Simulation summary

Crystal & Space group & Theory & E_f [eV atom⁻¹] & observed \\
\hline
Zn2BeS3 & No. 44 & r2SCAN+rVV10 & -1.04 & - \\
CsFe(CN)3 & No. 225 & r2SCAN+rVV10 & -0.25 & - \\
NbZnGa & No. 141 & DFT-PBE & -0.24 & - \\
Y2CrO6 & No. 121 & DFT-r2SCAN & -3.00 & - \\
CsAu5Sn4 & No. 164 & DFT-PBE & -0.12 & - \\
Sm2Bi4O9 & No. 72 & DFT (LDA) & -2.22 & - \\
Pd2Pt3Ga & No. 8 & DFT-r2SCAN & -0.30 & - \\
TlSn2Cl5 & No. 140 & r2SCAN+rVV10 & -1.24 & - \\
Ca3Sc2Si3O12 & Ia-3d & r2SCAN+rVV10 & -3.52 & - \\
LiCu3SiS4 & No. 62 & r2SCAN+rVV10 & -0.65 & - \\
Ca2Y6S7 & No. 225 & r2SCAN+rVV10 & -2.20 & - \\
caustic potash & No. 36 & r2SCAN+rVV10 & -1.49 & KOH (P21/m): formation enthalpy -424.8 kJ/mol (298 K) \\
HoPdCu4 & No. 216 & DFT-r2SCAN & -0.38 & - \\
sinoite (disilicon dinitride oxide) & - & DFT-HSE06 & -1.74 & formation enthalpy -925 kJ/mol (sinoite, 298.15 K) \\
mercury thioindate & No. 11 & r2SCAN+rVV10 & -0.60 & - \\
Ca2SmMg4Ge4 & No. 71 & DFT-r2SCAN & -0.60 & - \\
Y5Ni2Si7 & Amm2 & DFT-r2SCAN & -0.82 & - \\
Pr2ThCo4I & No. 187 & DFT-r2SCAN & -0.38 & - \\
bismuthinite (Bi2S3) & Pnma & DFT-r2SCAN & -0.43 & formation enthalpy -143 kJ/mol (298 K) \\
BaScSn & No. 139 & r2SCAN+rVV10 & -0.69 & - \\
CaZrNb2N4 & No. 166 & DFT-PBE & -1.27 & - \\
zircon-type ScVO4 & I41/amd & DFT-r2SCAN & -3.14 & - \\
CaY2CF4 & No. 166 & DFT-r2SCAN & -3.27 & - \\
NbNi3 & Pmmn & DFT-PBE & -0.31 & formation enthalpy -130 kJ/mol, or -0.33 eV per atom (give or take 0.049, by calorimetry) \\
Zr2AsS2 & No. 166 & DFT-r2SCAN & -1.56 & - \\
LiReNiAl3 & P4mm & r2SCAN+rVV10 & -0.27 & - \\
L21 Co2MnSi & - & DFT-r2SCAN & -0.49 & formation enthalpy -169 kJ/mol (at 298 K, by direct synthesis calorimetry) \\
MgZnSnO4 & No. 74 & DFT-r2SCAN & -2.13 & - \\
WTc2As & No. 225 & r2SCAN+rVV10 & 0.13 & - \\
ordered W0.5Mo0.5C & No. 44 & DFT-r2SCAN & -0.17 & - \\
Sm5Pd2Sb & No. 140 & DFT-r2SCAN & -0.81 & - \\
CeNiC2 & Amm2 & DFT-r2SCAN & -0.34 & - \\